DFT results

| compound | space group | case | experiment | theory | remark | result |
|---|---|---|---|---|---|---|
| trigonal SnGe2Se2Te(11-20) | No. 156 | thickness t = 6.2 Å | - | HSEsol | - | E_vac − E_VBM 5.22 eV |
| monoclinic SnPtS2Se2 | No. 6 | - | - | r2SCAN+D3(BJ) | - | a-axis length 5.675 Å; b 3.694 Å; lattice parameter c 6.359 Å |
| hexagonal Sr3AlN3 | No. 176 | - | - | HSE06@PBE | - | calculated energy band gap 1.47 eV |
| trigonal InGaAlSb3 | No. 156 | - | - | LDA | doubtful: it includes the strain energy of another functional's geometry | formation energy from the elements -0.09 eV/atom |
| PbBi | P4/mmm | - | - | PBE | - | N(E) within ~0.2 eV of EF 0.528 states/eV per atom; average Fermi velocity 11.02 10⁵ m/s |
| cubic Si5Ge3 | No. 215 | - | - | LDA | - | G_VRH 63.36 GPa; Hill Young's modulus EH 153.5 GPa; Poisson's ratio (Voigt–Reuss–Hill average) 0.211; Vickers hardness HV from an empirical formula 9.567 GPa; longitudinal wave speed cL in a polycrystal 6.878 km s⁻¹; polycrystalline shear wave velocity 4.161 km s⁻¹ |
| galena (PbS) | - | - | formation enthalpy -100.4 kJ/mol (298 K) | optB86b-vdW | doubtful: it includes the strain energy of another functional's geometry | formation energy from the elements -0.69 eV/atom |
| orthorhombic Mg2SnO4(0 1 0) | No. 55 | thickness t = 4.9 Å | - | PBE | - | calculated energy band gap 2.80 eV |
| CdTe(1 1 0) | - | thickness t = 9.3 Å | - | vdW-DF-C09 | - | γ_surf 0.40 J/m2 |
| rock-salt HfN | Fm-3m | (001) surface, 6.7 Å film | HfN (Fm-3m): work function 3.7 eV | PBEsol | doubtful: the k-mesh, or the interpolation on it, may be too coarse | work function 2.26 eV |
| Si | I41/amd | neutral Si interstitial, under +1% of biaxial strain in the (001) plane, 32-atom cell, from the pure elements | - | PBE | - | defect formation energy 3.69 eV |
| trigonal Si3GeSn2(11-20) | No. 156 | H-capped slab of thickness 8.3 Å | - | PBEsol | - | surface energy γ relative to the bulk crystal and gas-phase H2 0.239 J/m2 |
| monoclinic In3Al5P8 | No. 8 | neutral antisite Al on the P sublattice (site 7 of 8), supercell of 32 atoms | - | HSE06+D3(BJ) | - | calculated ε(lowest unoccupied) − ε(highest occupied) 0.000 eV |
| Pd | Fm-3m | - | volume 14.71 Å³/atom (diffraction) | r2SCAN | - | V/N 14.9 Å^3/atom |
| AlN | - | N-site C, 5.56% C-doped | undoped AlN (wurtzite, P63mc): band gap 6.23 eV | r2SCAN | - | calculated max. energy gap near EF 3.495 eV |
| monoclinic NiAl5(1 0 0) | No. 12 | thickness t = 20.0 Å | - | r2SCAN | - | work function 4.13 eV |
| rhombohedral Ag2Cu2Al | No. 160 | - | - | EAM (force field) | - | V/N 15.1 Å^3/atom |
| tetragonal SrZrIn6 | No. 123 | In-site Al (next to 8 In, 2 Sr and 2 Zr), 16.7% Al-doped | - | r2SCAN | - | a-axis length 4.575 Å; lattice parameter c 9.184 Å; ⟨d⟩ from the doped site to its 12 NNs 3.203 Å; ΔV_atom/V_atom -3.642 % |
| rock salt ZnO(1 1 0) | - | thickness t = 4.6 Å | - | PBE | - | mean nearest-neighbor separation 2.112 Å; film thickness (nucleus to nucleus) 2.918 Å; shortest interatomic distance 2.108 Å |
| monoclinic ScInSi2O7 | No. 5 | In-site Sn, on 1 of 4 sublattice sites | - | PBEsol | - | total magnetic moment per cell 1 μB; max. atomic spin moment ms 0.165 μB |
| monoclinic CsGeBr2Cl | No. 8 | - | - | PET-OMat-S (machine-learned potential) | - | V/N 37.2 Å^3/atom |
| BVS4 | I-4 | Ge substituting for V, 1 in 5 | - | PET-OMat-S (machine-learned potential) | - | ΔE_sub 1.42 eV |
| trigonal InGaPAs(11-20) | No. 156 | thickness t = 6.1 Å | - | PBEsol | - | calculated Eg (direct) 1.371 eV |
| orthorhombic MnFeNi2(1 1 0) | No. 47 | thickness t = 8.3 Å | - | LDA (VWN) | - | N(E) within ~0.2 eV of EF 0.882 states/eV per atom; spin polarization P close to the Fermi level -48.50 %; max. atomic spin moment ms 3.564 μB |
| monoclinic Hf2TiSnS8 | No. 6 | sheet, 2 ML | - | PBE | doubtful | electron affinity χ 6.07 eV |
| monoclinic HfO2 | P21/c | (001) surface, 5.2 Å film | - | PBEsol | doubtful: the cells may differ in a second way, such as a distortion that only some of them made, so their differences needn't come from the stated change | γ_surf 1.46 J/m2 |
| rhombohedral Sb | R-3m | neutral B interstitial, 32-atom cell | - | PBE | - | maximum host-atom displacement 0.711 Å |
| tetragonal GaAl3P2Sb2 | No. 115 | neutral antisite Al on the Ga sublattice, supercell of 32 atoms | - | PBE | - | average outward displacement of the defect's nearest neighbors 0.005 Å; maximum host-atom displacement 0.009 Å |
| hexagonal TiP | No. 194 | - | - | PBEsol | - | V/N 15.0 Å^3/atom |
| W2SSe3 | P3m1 | As substituting for S, 1 in 4 | - | optB88-vdW | doubtful: it includes the strain energy of another functional's geometry | ΔE_sub 2.01 eV |
| willemite-II Si3N4 | I-43d | - | Si3N4 (amorphous): band gap 5.0 eV (stoichiometric) | HSE06 | - | calculated max. energy gap near EF 5.527 eV; calculated ε(lowest unoccupied) − ε(highest occupied) 5.527 eV |
| Cu2O | Pn-3m | (111) surface, 12.4 Å film | Cu2O (Pn-3m): electron affinity 3.1 eV (approximate value) | PBE | - | electron affinity χ 4.29 eV |